DFT results

## Ti2SSe3 (space group P-3m1)
rVV10 results
energy of formation: -1.17 eV per atom

## rutile SnO2 (space group P42/mnm), -1% biaxial strain in the (110) plane
mBEEF results
volume: 12.0 Å³ per atom
experiment: unstrained SnO2 (P42/mnm): volume = 11.92 Å³/atom (diffraction)

## Nb7Au (space group P4/mmm), at 8 GPa
optB88-vdW results
volume: 17.4 Å³ per atom

## ordered Ga0.75Al0.25N (space group P3m1), +2.4% biaxial strain in the (0001) plane
PET-MAD-S 1.6 (machine-learned potential) results
volume: 11.5 Å³ per atom

## CdPb3S4 (space group R3m), at 0.5 GPa
SevenNet-0 (machine-learned potential) results
volume: 32.3 Å³ per atom

## ScGe2NbO6 (space group Amm2)
r²SCAN results
energy of formation: -2.42 eV per atom

## Hf2Co (space group I4/mcm)
r²SCAN results
lowest optical phonon at the zone centre (negative if imaginary): 75.30 cm⁻¹

## hcp Ru (space group P63/mmc), +3% uniaxial strain along [11-20], other dimensions held
GGA-PBEsol results
remark: without LO-TO splitting
top optical phonon: 254 cm⁻¹

## Al4NP2As (space group Pmm2), -1% uniaxial strain along [001]
GGA-PBEsol results
calculated smallest direct gap: 0.834 eV

## MgCdZn2Te4 (space group P-4m2)
r²SCAN results
lattice constant a: 4.452 Å
lattice constant c: 12.71 Å
density: 5.129 g/cm³
mean distance to the nearest neighbour: 2.703 Å

## CaLa2Te3 (space group P-3m1), +5.4% shear strain between [0001] and [1-100]
PET-OMat-S (machine-learned potential) results
lowest optical phonon at the zone centre (negative if imaginary): 63.05 cm⁻¹

## Lu4NO3 (space group Pm-3m)
HSE12s+SOC results
volume: 12.9 Å³ per atom

## WGe (space group P213), -1.5% uniaxial strain along [111]
SevenNet-l3i5 (machine-learned potential) results
volume: 15.5 Å³ per atom

## Sb2O3 (space group P21/c), -1.2% biaxial strain in the (010) plane
DD-RSH-CAM results
calculated band gap: 3.81 eV
experiment: unstrained Sb2O3 (senarmontite, Fd-3m): band gap = 4.2 eV

## MgZnSSe (space group P-4m2), +3% biaxial strain in the (001) plane, other dimensions held
GGA-PBEsol results
remark: without LO-TO splitting
top optical phonon: 349 cm⁻¹

## Pd8B3C (space group P422)
SevenNet-l3i5 (machine-learned potential) results
energy of formation: 0.12 eV per atom

## Ru2Rh3Al5 (space group P4/mmm)
optB86b-vdW results
density of states within about 0.2 eV of the Fermi level: 0.325 states/eV per atom

## NbRh2Al3 (space group P4/mmm)
PET-OMat-S (machine-learned potential) results
shear modulus (Hill average): 85.88 GPa
Young's modulus (Hill average): 220.0 GPa
elastic constant C11: 290.0 GPa
elastic constant C12: 94.56 GPa
elastic constant C13: 127.5 GPa
elastic constant C33: 230.2 GPa

## Bi4Se3O4 (space group Amm2), -3.6% biaxial strain in the (010) plane
r²SCAN results
energy relative to the unstrained cell: 20.22 meV/atom
mean in-plane stress, positive in tension: -4.739 GPa

## WPt2Cu (space group P4/mmm), +1.5% biaxial strain in the (100) plane
r²SCAN results
density of states within about 0.2 eV of the Fermi level: 0.452 states/eV per atom
mean Fermi velocity: 5.715 10⁵ m/s
energy relative to the unstrained cell: 8.742 meV/atom
mean in-plane stress, positive in tension: 6.366 GPa

## gamma-Nb4N3 (space group I4/mmm)
r²SCAN results
remark: doubtful
resistivity at 300 K: 36.1 μΩ cm
experiment: NbN0.75 (alloy): resistivity = 109 μΩ cm (300 K)

## MnZrF6 (space group Fm-3m), on the lattice of MnTiF6
r²SCAN results
net moment: 0.62 μB per atom

## ordered Sn0.75Ge0.25O2 (space group P-4m2), at 2.5 GPa
HSE12s results
calculated smallest direct gap: 4.345 eV

## SrAgO2 (space group P4/mmm)
HSE results
elastic constant C33: 140.9 GPa
elastic constant C44: 24.68 GPa
Poisson's ratio (Hill average): 0.286
longitudinal speed of sound in a polycrystal: 5.173 km/s
transverse speed of sound in a polycrystal: 2.831 km/s
elastic Debye temperature: 382.2 K

## BaSeO4 (space group I41/amd), on the lattice of SrSeO4
GW (G₀W₀@HSE06) results
calculated band gap: 8.05 eV

## Zr3Co4Ge4 (space group Immm), -2.4% biaxial strain in the (001) plane
r2SCAN+rVV10 results
calculated band gap: 0.00 eV

## CoPd5 (space group Cmmm)
GGA-PBEsol results
lowest optical phonon at the zone centre (negative if imaginary): 128.3 cm⁻¹

## Cs2RbMg3H9 (space group R-3m), -2% uniaxial strain along [11-20]
HSE results
calculated smallest direct gap: 4.477 eV
energy relative to the unstrained cell: 0.958 meV/atom
uniaxial stress, positive in tension: -0.959 GPa

## Na3PS3 (space group R3m)
DD-r2SCANH results
calculated band gap: 4.21 eV

## Na3ScP2O8 (space group C2/m)
SevenNet-0+D3(BJ) (machine-learned potential) results
volume: 11.8 Å³ per atom

## Sc3ZnO (space group P63/m)
r²SCAN results
remark: doubtful
resistivity from phonons at 300 K (in the basal plane): 187.4 μΩ cm
resistivity from phonons at 300 K (along c): 152.9 μΩ cm
electron-phonon coupling constant λ: 0.516
electrons' mean free path at 300 K: 1.452 nm

## SiC (space group P3m1)
GGA-PBEsol results
volume: 10.3 Å³ per atom
experiment: SiC (24-layer polytype, R3m): volume = 10.37 Å³/atom (diffraction)